First-principles data

compound; space group; case; theory; remark; theoretical band gap [eV]; observed
trigonal Se4SnTi; P3m1; ε_[0001] = +1.5%, uniaxial; B3PW91; doubtful: the step to a band edge, which was taken from another method's bands, may not hold here; 0.90; -
monoclinic B4GaP5; Cm; -; WC; -; 0.43; -
rhombohedral AlInO6Zn3; R3m; (0001)-plane biaxial strain: -0.5%; HSEsol; -; 2.97; -
monoclinic AlCuNi; Cm; ε_[001] = +1.2%, uniaxial; DFT-PBEsol; -; 0.00; -
trigonal CoNi2Ru3Si3; P3m1; with the lattice vectors of CoPt3Ni2Si3; vdW-DF-C09; -; 0.00; -
trigonal Ag2Sn3; P-3m1; ε_[11-20] = -3%, uniaxial; DFT (LDA); -; 0.00; -
triclinic CrN3Sr2; P-1; pressure: 3 GPa; WC; -; 0.63; -
hexagonal AsI3; P6_3; with the lattice vectors of PI3; rSCAN; -; 2.12; unstrained AsI3 (R-3): band gap = 2.31 eV (90 K, indirect, optical absorption)
cubic LiPtY2; Fm-3m; -; SCAN; -; 0.00; -
orthorhombic ordered GeS0.5Se0.5; Pmn2_1; ε_[100] = -0.5%, uniaxial; HSE06@PBE; -; 1.32; unstrained GeS0.5Se0.5 (alloy, Pnma): band gap = 1.28 eV (optical absorption)
trigonal BiGeSb3Te7; P3m1; (11-20)-plane biaxial strain: -1.5%; rev-vdW-DF2; doubtful: the gap is so narrow that the bands may be crossed or inverted; 0.06; -
hexagonal Ge3Hf3N8; P-6; -; GLLB-SC; -; 3.20; -